Simulation summary

Calculations on C2 Ge3 La2 Si1 W4 (space group I4mm, #107) with rev-vdW-DF2 yield a mean atomic volume of 17 A^3/atom.
Experimentally, ScVO4 (I41/amd) has a volume of 11.79 Å³/atom (296 K, diffraction). Calculations on zircon-type ScVO4 (space group I41/amd) with hybrid DFT (HSE06) yield a mean atomic volume of 12 A^3/atom.
Measurements on unstrained CoGa (Pm-3m) find a volume of 11.98 Å³/atom (diffraction). Calculations on B2 CoGa ((111) biaxial strain, ε = +1%) with DFT (LDA) yield a mean atomic volume of 11 A^3/atom.
With DFT (r2SCAN), we obtain for Al2 B3 N5 (space group R3m, #160) (under an applied pressure of 5 GPa) a mean atomic volume of 8 A^3/atom.
Calculations on POFCl2 (space group P21/c) (at 4 GPa) with r2SCAN+D3(BJ) yield a mean atomic volume of 17 A^3/atom.
Calculations on Ge1 O8 Ti2 Zr1 (space group I4̄, #82) with AM05 yield a mean atomic volume of 10 A^3/atom.
With DFT-PBEsol, we obtain for Mg1 Sb2 (space group Pna2₁, #33) a mean atomic volume of 36 A^3/atom.
With r2SCAN+SOC, we obtain for Al1 Ge1 Zr4 (space group I422, #97) a mean atomic volume of 20 A^3/atom.
Calculations on Hf3 Pt1 Rh2 (space group P4/mmm, #123) with SOGGA11 yield a mean atomic volume of 18 A^3/atom.
With hybrid DFT (HSE06), we obtain for FePtPdCu (space group F222) a mean atomic volume of 14 A^3/atom.
With PET-OMAD-S (machine-learned potential), we obtain for ordered Cd₀.₄Zn₀.₆S (space group Imm2, #44) a mean atomic volume of 21 A^3/atom.
With TM, we obtain for C1 Mo2 N2 Ti1 (space group I4mm, #107) a mean atomic volume of 10 A^3/atom.
Calculations on LaZrPd2Sb2 (space group P-3m1) with AM05 yield a mean atomic volume of 22 A^3/atom.
With PET-MAD-S 1.6 (machine-learned potential), we obtain for Br6 Ge2 Pb1 (space group C2/m, #12) a mean atomic volume of 47 A^3/atom.
Calculations on Ba4 S1 Se7 Si2 (space group Pm, #6) with DFT-PBEsol yield a mean atomic volume of 29 A^3/atom.
With non-SCC DFTB (tight binding), we obtain for Si5C3 (space group I-42m) (-1.5% uniaxial strain along [001]) a mean atomic volume of 14 A^3/atom.
In the lab, O1 Pb1 (P4/nmm) at ambient pressure shows a volume of 19.83 Å³/atom (295 K, diffraction). With DFT (LDA), we obtain for O1 Pb1 (space group Pnma, #62) (under an applied pressure of 3 GPa) a mean atomic volume of 17 A^3/atom.
Calculations on Ca1 Cu1 Ga1 Sr1 (space group Amm2, #38) with AM05 yield a mean atomic volume of 27 A^3/atom.
Calculations on Ta4MoPd (space group P4/mmm) with DFT (r2SCAN) yield a mean atomic volume of 17 A^3/atom.
With hybrid DFT (HSE06), we obtain for Ag2 Ta3 (space group Fmmm, #69) a mean atomic volume of 18 A^3/atom.
Calculations on Cl2 O1 Rb4 (space group I4/mmm, #139) with DFT-PBEsol yield a mean atomic volume of 34 A^3/atom.
With HSE12s, we obtain for At2 Cl2 Cs2 Pb1 (space group I4/mmm, #139) (under an applied pressure of 3 GPa) a mean atomic volume of 40 A^3/atom.
Calculations on B3 C1 Pd8 (space group P422, #89) with MS0 yield a mean atomic volume of 12 A^3/atom.
With r2SCAN-L, we obtain for AgIn (space group P4/nmm) a mean atomic volume of 22 A^3/atom.